First-principles data

SOGGA11 run on Y2Hf2GeSi in P4mm finished: atomic volume = 23.7 Å3/atom
DFT (PBEsol) run on MgGeN2 in R3m, under biaxial strain of +1% in the (10-10) plane finished: atomic volume = 12.1 Å3/atom
SevenNet-0+D3(BJ) (machine-learned potential) run on Ga3AlCO4 in Cc finished: atomic volume = 13.6 Å3/atom
DFT (PBEsol) run on RbScO2 in P63/mmc finished: atomic volume = 14.4 Å3/atom [lab value: volume 14.63 Å³/atom (diffraction)]
rVV10 run on ZrTe3 in P21/m finished: atomic volume = 30.5 Å3/atom [lab value: volume 28.95 Å³/atom (293 K, diffraction)]
DFT (PBEsol) run on K2S in Fm-3m finished: atomic volume = 32.5 Å3/atom [lab value: volume 33.65 Å³/atom (diffraction)]
PET-OMAD-S (machine-learned potential) run on GaTi2N in R-3m, at p = 20 GPa finished: atomic volume = 11.4 Å3/atom
rev-vdW-DF2 run on Ga3BP3As in Amm2 finished: atomic volume = 18.8 Å3/atom